Simulation summary

compound, symmetry, case, functional, result, observed
cesium dihydrogen arsenate (CsH₂AsO₄), P2₁/m, -, DFT (PBE), mean separation ⟨d⟩ between arsenic and its 4 closest neighbors 1.726 angstrom, -
MgZn3S2Se2, P3m1, -, HSE06@PBE, calculated energy band gap 2.44 eV, -
ordered Al₀.₅Ga₀.₅As(010), Cm, film thickness 7.9 Å, AM05, calculated direct band gap 1.742 eV, -
ordered Ge₁.₅Si₁.₅N₄, Imm2, -, B3LYP, calculated widest gap in the density of states around EF 3.966 eV; calculated energy gap between occupied and unoccupied states 3.966 eV, -
B-type scandium oxide, -, -, PET-MAD-S 1.6 (machine-learned potential), volume per atom 11.1 Å³/atom, Sc2O3 (Ia-3): volume = 11.92 Å³/atom (diffraction)
HfSnO4, P21/m, "(010) surface, 3.4 Å film", DFT (PBE), electron affinity χ 4.97 eV, -
TaPO5, -, "(100) film, about 10 Å thick (on the ordered crystal's own axes)", DFT (PBEsol), calculated direct band gap 2.710 eV, -
ordered PbS₀.₈Se₀.₂(11-20), R-3m, film thickness 8.4 Å, MACE-MPA-0 (machine-learned potential), surface energy γ 0.21 J/m², -